We ran r²SCAN on V2MnAl in No. 131 and found that its V/N is 13 Å3/atom.
We ran HSE06 on Ag2Sb2TeSe in No. 26 ((1+1) SL) (remark: doubtful) and found that its calculated band gap Eg is 0.4 eV.
When AcHClI in No. 160 is calculated with r2SCAN+D3(BJ), the V/N is 29 Å3/atom.
As measured, ZnSiO3 (C2/c) has a volume of 11.05 Å³/atom (diffraction). We ran SevenNet-0 (machine-learned potential) on ZnSiO3 in No. 161 and found that its V/N is 9 Å3/atom.
We ran r²SCAN on AgCuAuInBi2 in Pm (2 + 2 superlattice) and found that its V/N is 24 Å3/atom.
We ran MACE-MPA-0 (machine-learned potential) on Cs2SnGeCl2Br4 in No. 8 ((1+1) SL) and found that its formation energy per atom is -1.4 eV/atom.
We ran MACE-MPA-0 (machine-learned potential) on CoIrAl2 in P4/mmm (2 + 2 superlattice) and found that its V/N is 13 Å3/atom.
We ran v2-sregTM on BaAg2 in No. 191 and found that its average DOS within approximately ±0.4 eV of the Fermi level is 0.453 states/eV per atom.